[GFN1-xTB (tight binding)] Sn₄Si₉C (space group No. 8), +1.6% uniaxial strain along [001]: volume = 21.2 Å³ per atom
[PBEsol] CaMgNiGa₂ (space group No. 123): volume = 19.7 Å³ per atom
[HISS] Li4IrO4 (space group I4/m) (remark: not the ground state): volume = 10.4 Å³ per atom
[r2SCAN+D3(BJ)] CO₂ (carbon dioxide) (space group No. 136), at 4 GPa: volume = 11.3 Å³ per atom; vs lab value: CO2 (Pa-3) at ambient pressure: volume = 14.82 Å³/atom (150 K, diffraction)
[SevenNet-l3i5 (machine-learned potential)] ordered LaTa₀.₅Nb₀.₅O₄ (space group No. 5), -0.75% biaxial strain in the (100) plane: volume = 14.1 Å³ per atom
[r2SCAN+D3(BJ)] CH4N2Se (space group P-421m), +2% biaxial strain in the (001) plane: volume = 14.2 Å³ per atom
[r2SCAN+D3(BJ)] Sb₄TeSe₃Cl₄ (space group No. 156), -1.6% biaxial strain in the (0001) plane: volume = 28.9 Å³ per atom
[PET-OMat-S (machine-learned potential)] UGe2 (space group Cmmm), +4.5% biaxial strain in the (100) plane: volume = 21.4 Å³ per atom
[PBEsol] Ba2GeSe4 (space group P21/m), +1% biaxial strain in the (100) plane: volume = 30.1 Å³ per atom; vs lab value: unstrained Ba2GeSe4 (P21/m): volume = 30.72 Å³/atom (diffraction)
[r2SCAN] AgZnCdTlS4 (space group C2): volume = 23.9 Å³ per atom
[MACE-MPA-0 (machine-learned potential)] BaPbNCl (space group No. 25): volume = 29.5 Å³ per atom
[PBEsol] Ga₂AlN₂P (space group No. 44): volume = 13.7 Å³ per atom
[r2SCAN] PbMgSn₃Se₂Te₃ (space group No. 38), +1% biaxial strain in the (001) plane: volume = 30.5 Å³ per atom
[LDA] Sc₄CoCu₃ (space group No. 123), -2.4% biaxial strain in the (001) plane: volume = 15.1 Å³ per atom
[PBEsol] Pb₂SnZnTe₄ (space group No. 123): volume = 30.3 Å³ per atom
[PET-OMat-S+D3(BJ) (machine-learned potential)] Al4AsSb3 (space group Pc): volume = 27.4 Å³ per atom
[PBEsol] ordered CdSe₀.₄Te₀.₆ (space group No. 71): volume = 25.2 Å³ per atom
[r2SCAN+D3(BJ)] CSe2 (space group P42/mnm): volume = 30.7 Å³ per atom
[PET-OMat-S (machine-learned potential)] Ta₃Ga₄ (space group No. 71): volume = 16.5 Å³ per atom
[PET-OMat-S (machine-learned potential)] InGeP (space group P3m1), -1.5% biaxial strain in the (0001) plane: volume = 25.1 Å³ per atom
[LDA] Fe₅Al₃ (space group No. 229): volume = 10.8 Å³ per atom
[PBEsol] V₂CrSi₆ (space group No. 21), +2% biaxial strain in the (100) plane: volume = 12.6 Å³ per atom
[r2SCAN+rVV10] Sc₄N₂Te₃ (space group No. 62): volume = 22.4 Å³ per atom
[r2SCAN] BaCoC2O6 (space group R-3m), spins ferromagnetic: volume = 12.2 Å³ per atom
[PBEsol] Zn3STe2 (space group C222), C222 order: volume = 22.4 Å³ per atom
[PBEsol] LiSeAsS (space group No. 8), +0.5% biaxial strain in the (100) plane: volume = 19.8 Å³ per atom
[MACE-MPA-0 (machine-learned potential)] TaNbInC (space group No. 164): volume = 16.1 Å³ per atom
[PBEsol] Co₉AgCu₂ (space group No. 2): volume = 11.1 Å³ per atom
[rVV10] CBrAs (space group R3m): volume = 28.5 Å³ per atom
[MACE-MPA-0 (machine-learned potential)] Hf₄N₃ (space group No. 166), -1.5% biaxial strain in the (0001) plane: volume = 13.1 Å³ per atom
[r2SCAN+rVV10] CuZr₂Sb₃ (space group No. 115), +2% biaxial strain in the (001) plane: volume = 22.5 Å³ per atom; vs lab value: unstrained CuZr2Sb3 (P-4m2): volume = 22.51 Å³/atom (diffraction)
[HSE06] Sc₅Ag₄Zn (space group No. 123), -4.5% uniaxial strain along [110]: volume = 19.6 Å³ per atom